| Formula | Symmetry | System | Method | Remark | Result | experiment |
|---|---|---|---|---|---|---|
| MgZnO2 | P3m1 | +1.5% biaxial strain in the (0001) plane | GLLB-SC | - | calculated smallest direct gap 3.934 eV | MgZnO2 (alloy, P63mc): band gap = 4.5 eV (film) |
| Ba1 Cu2 O5 Y1 | P4/mmm | -2.25% (001) biaxial strain | DFT (PBE) | - | average volume per atom 12.5 Å³/atom | - |
| MnP-type PtGe | Pnma | -2.4% (001) biaxial strain | DFT (PBEsol) | - | unit-cell edge length a 5.603 angstrom; b-axis length 3.613 angstrom; unit-cell parameter c 6.261 angstrom; ρ_calc 14.03 g/cm³; mean distance to the closest neighbouring atom 2.472 angstrom; smallest first-neighbour distance of germanium 2.472 angstrom | PtGe (Pnma): a = 5.75, b = 3.72, c = 6.11 Å (powder, X-ray diffraction, on the paper's own axes) |
| Ge2 Sc2 Te5 | P-3m1 | - | rVV10 | - | average electron effective mass 0.52 m0 | - |
| Ge2 Si1 Sn1 | Cm | - | DFT (PBE) | - | unit-cell edge length a 21.72 angstrom; b-axis length 4.175 angstrom; unit-cell parameter c 7.253 angstrom; ρ_calc 4.700 g/cm³; mean distance to the closest neighbouring atom 2.489 angstrom | - |
| Bi2 I1 S4 Sc1 | P4/mmm | - | r2SCAN meta-GGA | - | density of electronic states g(E) within roughly 0.2 eV on either side of the Fermi level 0.099 states/eV per atom | - |
| As1 Cd1 Cl1 Hg1 | P3m1 | - | MACE-MPA-0 (machine-learned potential) | - | average volume per atom 31.5 Å³/atom | - |
| As1 Ga2 P1 | P-4m2 | shear strain of +2.25% between the [110] and [001] directions | MACE-MPA-0 (machine-learned potential) | - | E_strained − E_unstrained 1.776 meV atom⁻¹; tangential stress 1.137 GPa | - |
| Al5 As1 P4 | I-4 | - | r2SCAN meta-GGA | - | lowest Γ-point phonon frequency excluding acoustic modes (imaginary reported as negative) 148.3 cm⁻¹ | - |
| TmV4Co4Ni4 | I4/mmm | - | DFT (PBE) | - | unit-cell edge length a 8.329 angstrom; unit-cell parameter c 4.754 angstrom | - |
| chalcopyrite CuAlS2 | I-42d | uniaxial strain ε = +2% along [100] | GLLB-SC | - | average electron effective mass 0.24 m0 | unstrained CuAlS2 (I-42d): electron mass = 0.12 m_e (single crystal, exciton reflectivity analysis) |
| O6 Si2 Sn1 | C2 | -1.2% (010) biaxial strain | DFT (PBE) | - | first-shell Si bond distance (max.) 1.652 angstrom; strain perpendicular to the (010) plane 0.376 % | - |
| simple cubic As | - | - | r2SCAN+D4 | - | density of electronic states g(E) within roughly 0.2 eV on either side of the Fermi level 0.391 states/eV per atom; Hill-averaged shear modulus GH 46.05 GPa; Hill-averaged Young's modulus 117.5 GPa; second-order elastic constant C11 190.1 GPa; second-order elastic constant C12 36.21 GPa; second-order elastic constant C44 32.23 GPa | As (R-3m): Young's modulus = 75.8 GPa |
| As1 Ga3 P2 | P3m1 | +1.6% (0001) biaxial strain | DFT (PBEsol) | - | strain perpendicular to the (0001) plane -0.713 % | - |
| Cu1 Ga1 S2 | R-3m | - | DFT (PBEsol) | - | lowest Γ-point phonon frequency excluding acoustic modes (imaginary reported as negative) 106.8 cm⁻¹ | - |
| S1 Sn1 Te1 | F-43m | - | DFT (PBEsol) | - | average volume per atom 27.9 Å³/atom | - |
| MoPt2-type VPt2 | - | - | SCAN | - | density of electronic states g(E) within roughly 0.2 eV on either side of the Fermi level 0.626 states/eV per atom; average band velocity magnitude at EF 5.062 10⁵ m/s | - |
| ilmenite-type LiNbO3 | - | - | MACE-MPA-0 (machine-learned potential) | - | lowest Γ-point phonon frequency excluding acoustic modes (imaginary reported as negative) 150.7 cm⁻¹ | - |
| cubic perovskite CsHgF3 | Pm-3m | - | RPBE | - | average volume per atom 21.7 Å³/atom | volume = 19.09 Å³/atom (diffraction) |
| Ga1 O3 Rb3 | C2/m | - | MACE-MPA-0+D3(BJ) (machine-learned potential) | - | formation energy -1.76 eV per atom | - |
| ZrMoCSi | R3m | - | optB88-vdW | - | density of electronic states g(E) within roughly 0.2 eV on either side of the Fermi level 0.363 states/eV per atom; average band velocity magnitude at EF 2.879 10⁵ m/s | - |
| Ge2 Si2 Ta1 W1 | Amm2 | - | PET-OMat-S (machine-learned potential) | - | average volume per atom 15.0 Å³/atom | - |
| Hf3 O8 Zr1 | P-4m2 | +2% (100) biaxial strain | DFT (PBEsol) | - | calculated electronic band gap 4.28 eV | - |
| S8 Ti2 V1 Zr1 | P2/m | - | SevenNet-0 (machine-learned potential) | - | average volume per atom 19.7 Å³/atom | - |
| Au1 In2 Sb2 | Aea2 | - | RPBE | doubtful | density of electronic states g(E) within roughly 0.2 eV on either side of the Fermi level 0.446 states/eV per atom | - |
| Li2 Mg1 Nb2 O7 | I4/mmm | - | DFT (PBEsol) | - | average electron effective mass 0.42 m0 | - |
| Co1 N4 Sc2 Si1 | P-6m2 | - | DFT (PBE) | doubtful: it includes the strain energy of another functional's geometry | formation energy -0.69 eV per atom | - |
| wurtz-stannite Li2CdSnS4 | - | +2.4% (001) biaxial strain | r2SCAN meta-GGA | - | calculated electronic band gap 2.26 eV | unstrained Li2CdSnS4 (Pmn21): band gap = 3.26 eV (powder, diffuse reflectance) |
| Ge1 Ir1 Ni1 | Pmn21 | - | PET-OMat-S (machine-learned potential) | without LO-TO splitting | highest-frequency Γ mode without LO–TO splitting 258 cm⁻¹ | - |
| O4 Sn1 Ti1 | Cmmm | - | DFT (PBEsol) | without LO-TO splitting | highest-frequency Γ mode without LO–TO splitting 760 cm⁻¹ | - |
| Cu1 O6 Zn5 | P3m1 | - | WC | - | net spin moment 0.00 μ_B/atom | - |
| TiTaSi4 | F222 | -1.5% biaxial strain in the (001) plane | DFT (PBE) | - | density of electronic states g(E) within roughly 0.2 eV on either side of the Fermi level 0.274 states/eV per atom; E_strained − E_unstrained 7.711 meV atom⁻¹; half-trace of the in-plane stress tensor (compression negative) -5.619 GPa | - |